First-principles data

| Formula | Space group | System | experiment | Functional | Theoretical E_g [eV] |
|---|---|---|---|---|---|
| NaPoSe2 | I4_1/amd, tetragonal | (1 0 1) surface, t_film = 5.3 Å | - | hybrid DFT (HSE06) | 0.00 |
| Mg3RhGa2 | Immm, orthorhombic | (0 0 1) surface, t_film = 7.7 Å | - | DFT (r2SCAN) | 0.00 |
| monoclinic lanthanum orthotantalate | - | (0 0 1) surface, t_film = 3.8 Å | - | DFT (PBEsol) | 4.26 |
| CaPd4P2 | P4_2/mnm, tetragonal | (0 0 1) surface, t_film = 5.5 Å | - | HISS | 0.00 |
| Al2Si2S3O3 | P1, triclinic | - | - | hybrid DFT (HSE06) | 3.52 |
| TaPd6Cu5 | - | (010) film, about 12 Å thick ({110} on the underlying tetragonal axes), with Au for the outermost Cu | - | hybrid DFT (HSE06) | 0.00 |
| EuPdP | P63/mmc | (11-20) surface, 4.1 Å film | - | hybrid DFT (HSE06) | 0.00 |
| Ru2CoNiAl4 | I4/mmm, tetragonal | (1 0 0) surface, t_film = 10.4 Å | - | HISS | 0.00 |
| CdGa2SnO6 | C2/c, monoclinic | (0 0 1) surface, t_film = 5.5 Å | - | DFT (r2SCAN) | 1.88 |
| GdS2 | P21/c | (001) surface, 7.8 Å film | - | HISS | 3.03 |
| TaTe4 | P4/mcc | - | band gap = 0 eV (metallic, no gap) | optB86b-vdW | 0.00 |
| Lu2Zr2O7 | C2/m | (110) surface, 5.4 Å film | - | hybrid DFT (HSE06) | 4.83 |